Q: What does WC+SOC give for cubic perovskite RbZnF3 (space group Pm-3m) (+1% biaxial strain in the (111) plane)?
A: The CBM effective mass is 0.41 m_0.

Experiment gives CdSe (P63mc) a volume of 28.05 Å³/atom (diffraction).
Task: estimate the PBEsol result for zinc blende CdSe.
Answer: volume 28.3 A^3/atom

Q: What does WC give for ZrSn3S8 (space group R-3m, #166) (-0.8% strain applied along the [0001] axis)?
A: The CBM effective mass is 0.30 m_0.

Q: What does PBE give for Ge5Si7 (space group P3m1, #156) ((10-10) in-plane biaxial strain of -1.5%)?
A: The computed E_gap is 0.00 eV.

Task: estimate the HSE06 result for MgGe2Br6 (space group P-3m1) (on the lattice of CdGe2Br6).
Answer: computed lowest direct band-gap energy E_dir 3.126 eV

Task: estimate the HSE06 result for Y4Sb2Se3 (space group P-43m, #215) (using the Y4Sb2Te3 cell parameters).
Answer: computed lowest direct band-gap energy E_dir 0.937 eV

In the lab, CsCl (CsCl type, Pm-3m) shows a band gap of 8.3 eV (mostly low-temperature values).
Task: estimate the r²SCAN result for beta-CsCl.
Answer: computed lowest direct band-gap energy E_dir 5.510 eV

Q: What does PBE give for InGa5P5As (space group P3m1, #156) (-1% strain applied along the [0001] axis)?
A: The lattice parameter along the a axis is 3.981 angstrom, the lattice constant c is 19.31 angstrom, the ρ is 4.342 g/cm3, the mean nearest-neighbor separation is 2.395 angstrom, the shortest Ga–X distance (X in the first shell) is 2.357 angstrom and the maximum first-shell bond length around gallium is 2.465 angstrom.

Task: estimate the PBE0@PBE result for ordered GaTe0.25Se0.5S0.25 (space group P3m1, #156).
Answer: computed lowest direct band-gap energy E_dir 1.698 eV

Task: estimate the PBE result for Ga5AlP6 (space group P3m1, #156).
Answer: volume 20.9 A^3/atom

Task: estimate the HSE06@PBE result for WMoO6 (space group P4mm).
Answer: computed lowest direct band-gap energy E_dir 1.785 eV

Q: What does RPBE give for AuAgZn2 (space group Fm-3m, #225)?
A: The mean density of states in a window of roughly ±0.2 eV centred on E_F is 0.244 states/eV per atom and the average Fermi velocity is 14.12 10⁵ m/s.